First-principles data

With GGA-PBE, we obtain for Ba2 O6 Pb1 Ti1 (P4mm) a volume of 14.9 Å³ per atom.

Calculations on Al2 Ga1 Sb3 (P3m1) (at 3 GPa) with PET-OMat-S (machine-learned potential) yield a volume of 28.5 Å³ per atom.

With GGA-PBEsol, we obtain for In2 N4 Sc1 Y1 (R-3m) a volume of 12.6 Å³ per atom.

Calculations on Co3 Li2 O8 Ta1 (R-3m) with GGA-PBE yield a volume of 9.9 Å³ per atom.

Calculations on YPtBi (F-43m) with GGA-PBEsol yield a volume of 24.4 Å³ per atom.

With GGA-PBE, we obtain for HfTiO4 (Pmmn) a volume of 10.8 Å³ per atom.

With MACE-MPA-0 (machine-learned potential), we obtain for Pd5 Ta1 (F-43m) a volume of 16.3 Å³ per atom.

Calculations on Al1 Ga1 N1 Sb1 (R3m) (at 4 GPa) with PBE+D4 yield a volume of 17.1 Å³ per atom.

With SevenNet-0 (machine-learned potential), we obtain for Ge4 Ni3 Ru1 (Pm) ([001] axis strained uniaxially by +3.6%) (remark: doubtful: it relaxed to a cell whose proportions differ from the given one's by over 8%) a volume of 14.1 Å³ per atom.

With EAM (force field), we obtain for Al5 Au1 Cu4 (Cm) (remark: doubtful: it relaxed to a cell whose proportions differ from the given one's by over 8%) a volume of 15.9 Å³ per atom.

With GGA-PBE, we obtain for ordered W₀.₅Mo₀.₅N (Pmm2) a volume of 10.3 Å³ per atom.

Calculations on ordered WS₁.₅Se₀.₅ (P3m1) with PET-OMAD-S+D3(BJ) (machine-learned potential) yield a volume of 17.1 Å³ per atom.

Calculations on In1 N2 Y1 (R-3m) with PET-OMAD-S (machine-learned potential) yield a volume of 13.4 Å³ per atom.

With PET-OMAD-S (machine-learned potential), we obtain for N1 Zr1 (P6₃/mmc) (optimized from the NiAs prototype) a volume of 12.3 Å³ per atom. In experiments on N1 Zr1 (Fm-3m), the volume is 11.99 Å³/atom (diffraction).

Calculations on Bi2 In3 Sb1 (Pmm2) (-1% (001) biaxial strain) with GGA-PBEsol yield a volume of 28.5 Å³ per atom.

With GGA-PBE, we obtain for ordered MgGe₀.₅Si₀.₅O₃ (R3) a volume of 9.6 Å³ per atom.

With GGA-PBE, we obtain for GeO2 (C2/c) a volume of 16.6 Å³ per atom. In the lab, GeO2 (P42/mnm) shows a volume of 9.26 Å³/atom (diffraction).

Calculations on Al1 La1 O3 (I4/mcm) with SevenNet-l3i5 (machine-learned potential) yield a volume of 11.1 Å³ per atom. When Al1 La1 O3 (Pm-3m) is measured, the volume is 11.08 Å³/atom (diffraction).

Calculations on Cu1 Ni1 (Pm-3m) with GGA-PBE yield a volume of 11.5 Å³ per atom.

With GGA-PBE, we obtain for ordered Mn₃Al₀.₅Ga₀.₅C (Fm-3m) (nonmagnetic calculation) a volume of 10.9 Å³ per atom.

With TPSS, we obtain for Bi (Pmma) (remark: doubtful: it relaxed to a cell whose proportions differ from the given one's by over 8%) a volume of 33.4 Å³ per atom. Experiment gives Bi (R-3m) a volume of 35.38 Å³/atom (diffraction).

Calculations on ordered ZnSe₀.₅Te₀.₅ (P3m1) with GGA-PBE yield a volume of 27.5 Å³ per atom.

With PET-OMAD-S (machine-learned potential), we obtain for face-centered cubic Pt (-1% (001) biaxial strain) a volume of 14.9 Å³ per atom. Experiment gives unstrained Pt (Fm-3m) a volume of 15.09 Å³/atom (diffraction).

Calculations on Ag2 Na1 (Fd-3m) (at 2.5 GPa) with GGA-PBEsol (remark: doubtful) yield a volume of 19.4 Å³ per atom. When Ag2 Na1 (Fd-3m) at ambient pressure is measured, the volume is 20.72 Å³/atom (diffraction).

Calculations on ordered Ta₀.₅Nb₀.₅P₂ (Cm) ([100] axis strained uniaxially by +1.2%) with GGA-PBEsol yield a volume of 15.7 Å³ per atom.

Calculations on ordered Hg₀.₅Cd₀.₅CO₃ (R-3) with MACE-MPA-0 (machine-learned potential) yield a volume of 12.5 Å³ per atom.

Calculations on Co1 Cu1 (P3m1) with GGA-PBE yield a volume of 11.5 Å³ per atom.

Calculations on Ba2 O6 Sc1 Ta1 (P4/mmm) (+1% (110) biaxial strain) with GGA-PBE yield a volume of 14.6 Å³ per atom.

With GGA-PBE, we obtain for Ti2CN (R-3m) (-1% biaxial strain in the (0001) plane) a volume of 9.8 Å³ per atom.

Calculations on Co4 Ni1 Si10 (C2/m) ([001] axis strained uniaxially by +0.8%) with PET-OMat-S (machine-learned potential) yield a volume of 12.9 Å³ per atom.

Calculations on thortveitite (Sc₂Si₂O₇) (C2/m) with GGA-PBE yield a volume of 11.8 Å³ per atom. Experimentally, it has a volume of 11.47 Å³/atom (diffraction).

With SevenNet-0 (machine-learned potential), we obtain for ordered ZnSe₀.₈Te₀.₂ (I-4m2) (+1% (100) biaxial strain) a volume of 25.0 Å³ per atom.